Computed values

- L12 Pt3Ti in Pm-3m: r2SCAN lowest optical phonon at the zone centre (negative if imaginary) 101.8 cm⁻¹
- AuCu in No. 51: PBEsol formation energy -0.1 eV/atom [experiment: AuCu (P4/mmm): formation enthalpy -18 kJ/mol (320 K)]
- Pb2HfZrO6 in P1, at 6 GPa: PBEsol lowest optical phonon at the zone centre (negative if imaginary) 14.36 cm⁻¹
- Hf$_3$InN in No. 221: PBEsol longitudinal speed of sound in a polycrystal 3.720 km/s, transverse speed of sound in a polycrystal 1.046 km/s, elastic Debye temperature 137.3 K
- ScInN2 in P-4m2, -1.5% uniaxial strain along [001]: sX-LDA calculated smallest direct gap 2.507 eV
- SSe$_2$Sn$_5$Te$_2$ in No. 160: r2SCAN formation energy -0.3 eV/atom
- ordered Sn$_{0.5}$Ge$_{0.5}$S$_2$ in No. 7: PET-MAD-S 1.6 (machine-learned potential) shear modulus (Hill average) 14.15 GPa, Young's modulus (Hill average) 34.60 GPa, highest zone-centre vibration of the computed cell 406.0 cm⁻¹, energy of mixing from SnS2 and GeS2 in the Pna21 structure -3.543 meV/atom, Poisson's ratio (Hill average) 0.222, longitudinal speed of sound in a polycrystal 3.410 km/s
- NiAs-type ScTe, (11-20) in-plane biaxial strain of -2%: r2SCAN (remark: without LO-TO splitting) highest zone-center phonon 226 cm-1
- Cd$_2$Hg$_2$SeTe$_3$ in No. 25: Stillinger-Weber (force field) bulk modulus 45 GPa
- Hf5Ag in P4/mmm: PBEsol elastic constant C33 153.4 GPa, elastic constant C44 74.98 GPa, Poisson's ratio (Hill average) 0.298, longitudinal speed of sound in a polycrystal 3.713 km/s, transverse speed of sound in a polycrystal 1.992 km/s, elastic Debye temperature 241.4 K
- Au$_2$SrYZn$_2$ in No. 12: HSEsol volume 23 Å³/atom
- Ag$_4$PdPt$_4$ in No. 139: LDA (remark: doubtful: it includes the strain energy of another functional's geometry) energy of mixing from Pd5Ag4 and Pt5Ag4 in the I4/mmm structure 6.500 meV/atom
- CdZn3Se3Te in Cm, -3% uniaxial strain along [001]: MACE-MPA-0 (machine-learned potential) volume 26 Å³/atom
- ordered Mg$_{0.25}$Zn$_{0.75}$O in No. 166: LDA calculated band gap 1.6 eV [experiment: Mg0.25Zn0.75O (alloy, P63mc): band gap 3.83 eV (film, optical absorption)]
- CdBiSbF8 in Cm: rVV10 lowest optical phonon at the zone centre (negative if imaginary) 64.73 cm⁻¹
- C$_4$Si$_3$Zr in No. 160: mBEEF hole mass (harmonic mean over directions) 0.700 m_e
- GeRh$_4$SiTi$_2$ in No. 65, (001) in-plane biaxial strain of +1.5%: HSE06 calculated band gap 0.0 eV
- Pb4CdSnSe6 in P-3m1: HSE06 volume 28 Å³/atom
- C$_3$TiVW in No. 156, (10-10) in-plane biaxial strain of +0.5%: PBEsol+SOC density of states within about 0.2 eV of the Fermi level 0.489 states/eV per atom
- K$_2$LiNaSe$_4$Zn$_2$ in No. 21: r2SCAN (remark: without LO-TO splitting) highest zone-center phonon 396 cm-1
- Cs$_4$GaI$_5$ in No. 79: r2SCAN formation energy -1.6 eV/atom
- CoMo in No. 123, in the unit cell of MoIr: vdW-DF2 density of states within about 0.2 eV of the Fermi level 1.003 states/eV per atom, mean Fermi velocity 3.840 10⁵ m/s, largest spin moment on one atom 0.000 μB
- Y3InS6 in R3: GW (G0W0@HSE06) calculated band gap 3.4 eV
- ordered Mg$_{0.5}$Hg$_{0.5}$O in No. 15: HSE06 volume 13 Å³/atom